Crystal  Symmetry  Case  Theory  Compression modulus [GPa]  experiment
RbPb₂PBr₂  P-6m2, No. 187  -  PBEsol  32  -
TaNbP2  Pmm2  -  PET-OMat-S (machine-learned potential)  192  -
AlGa₂PAs₂  Imm2, No. 44  -  GFN1-xTB (tight binding)  59  -
Au (gold)  -  -  r²SCAN  155  bulk modulus 166 GPa (approximate)
VFePd₃Ni₃  P-4m2, No. 115  -  SevenNet-l3i5 (machine-learned potential)  159  -
CuAu-type In₀.₅Ga₀.₅P  -  -  GFN1-xTB (tight binding)  72  -
TiSiC₂  P6₃mc, No. 186  -  MACE-MPA-0 (machine-learned potential)  167  -
AuGa4  Ccce  -  PET-OMat-S (machine-learned potential)  59  -
B₂AlP₂Sb  P3m1, No. 156  -  MACE-MPA-0 (machine-learned potential)  95  -
ordered Hg₀.₅Zn₀.₅O  P3m1, No. 156  -  SevenNet-l3i5 (machine-learned potential)  96  -
ordered CuBr₀.₅I₀.₅  Pmc2₁, No. 26  on the lattice of Cu2ClI  SevenNet-l3i5 (machine-learned potential)  59  -
zinc-blende mercury(II) selenide  F-43m, No. 216  -  r²SCAN  50  bulk modulus 51.66 GPa (ultrasonic elastic constants)
Ru₂FeNi  C2/m, No. 12  -  MACE-MPA-0 (machine-learned potential)  215  -
chalcopyrite zinc silicon diarsenide  -  on the lattice of ZnGeAs2  PET-OMAD-S (machine-learned potential)  58  -
ZrSi₃O₈  P2/m, No. 10  -  MACE-MPA-0+D3(BJ) (machine-learned potential)  271  -
Ga₆BAs₃Sb₄  R3m, No. 160  -  PET-OMat-S (machine-learned potential)  53  -
Sr₂ZrTiO₆  Amm2, No. 38  -  MACE-MPA-0 (machine-learned potential)  123  -
B2 ZrRu  Pm-3m, No. 221  -  PBE  183  -
NiHgZn₂  P4/mmm, No. 123  -  PET-OMat-S (machine-learned potential)  58  -
Sc₂YAlO₆  R3, No. 146  -  SevenNet-l3i5 (machine-learned potential)  162  -
PtAsCu₆  Fm-3m, No. 225  -  PBE  144  -
Ba₂TiPbO₆  Fm-3m, No. 225  -  PBEsol  147  -
TiSnS₄  Imma, No. 74  -  MACE-MPA-0 (machine-learned potential)  46  -
Cu₄ScGa₃O₈  P-3m1, No. 164  -  MACE-MPA-0 (machine-learned potential)  124  -